Calculated properties

PET-OMAD-S (machine-learned potential) predicts that monoclinic AlB₄P₅ [No. 8] (remark: doubtful: the cell isn't fully relaxed) has a mean atomic volume of 13.0 Å³ per atom.
PET-MAD-S 1.6 (machine-learned potential) gives Li6SiTe [Pmmm] a mean atomic volume of 25.1 Å³ per atom.
GGA-PBEsol predicts that rhombohedral SbRuO₃ [No. 161] has a mean atomic volume of 11.3 Å³ per atom.
GGA-PBEsol predicts that ilmenite-type MnSnO3 [R-3] (-1.5% biaxial strain in the (0001) plane) has a mean atomic volume of 11.8 Å³ per atom. In the lab, unstrained MnSnO3 (R-3) shows a volume of 12.02 Å³/atom (diffraction).
PET-MAD-S 1.6 (machine-learned potential) gives tetragonal ordered Cd₀.₅Hg₀.₅Se [No. 115] a mean atomic volume of 29.3 Å³ per atom.
r²SCAN gives monoclinic TlTi₅S₈ [No. 12] (-2.4% biaxial strain in the (001) plane) a mean atomic volume of 18.3 Å³ per atom.
GGA-PBE gives rhombohedral Ni₃Cu₃In₂ [No. 166] a mean atomic volume of 13.7 Å³ per atom.
SevenNet-l3i5 (machine-learned potential) predicts that trigonal ZrVN₂ [No. 164] (-1.5% biaxial strain in the (0001) plane) has a mean atomic volume of 10.6 Å³ per atom.